With GGA-PBEsol, we obtain for BaPd2As2 [P4/mmm] a ΔHf of -0.78 eV per atom. Calculations on orthorhombic Zn4HgSe4Te [Imm2, No. 44] (+2.4% biaxial strain in the (001) plane) with PBEsol+D3 yield an average electron effective mass of 0.06 m_0. Calculations on trigonal magnesium cadmium zinc telluride (MgCdZnTe3) [P3m1, No. 156] with MS2 yield a computed direct band gap of 1.250 eV. Calculations on tetragonal barium strontium titanium oxide (BaSrTi2O6) [P4/mmm, No. 123] (-2.4% uniaxial strain along [110], other dimensions held) with GGA-PBEsol (remark: doubtful) yield a direction-averaged hole mass mh (harmonic mean) of 1.136 m_0. Calculations on rhombohedral LiSbSe2 [R-3m, No. 166] with GGA-PBE yield a ΔHf of -0.64 eV per atom. With revPBE, we obtain for normal spinel Ga2MgO4 a computed bandgap energy of 2.92 eV. Calculations on hexagonal tungsten nitride (WN) [P63mc, No. 186] (+3% biaxial strain in the (0001) plane) with MACE-MPA-0 (machine-learned potential) yield an atomic volume of 12.1 Å^3/atom. In the lab, unstrained WN (P-6m2) shows a volume of 10.23 Å³/atom (diffraction). Calculations on HgZn2SeTe2 [P3m1] with GGA-PBEsol yield an atomic volume of 28.3 Å^3/atom. Calculations on hexagonal zirconium nitride (ZrN) [P63/mmc, No. 194] with GGA-PBE yield a lowest zone-centre optic mode frequency (negative when imaginary) of 169.4 cm⁻¹. Calculations on tetragonal potassium scandium zirconium oxide (KScZr2O6) [P4/mmm, No. 123] with GGA-PBEsol yield a ΔHf of -2.96 eV per atom. Calculations on triclinic VAsO5 [P-1, No. 2] (+3% biaxial strain in the (001) plane, other dimensions held) with vdW-DF2 (remark: doubtful) yield a direction-averaged hole mass mh (harmonic mean) of 7.468 m_0. With mBJ, we obtain for monoclinic indium gallium arsenide (In3GaAs4) [Pm, No. 6] (on the lattice of In3GaP4) a computed direct band gap of 0.983 eV. When unstrained In0.75Ga0.25As (alloy, F-43m) is measured, the band gap is 0.57 eV (12 K, band-to-band photoluminescence peak).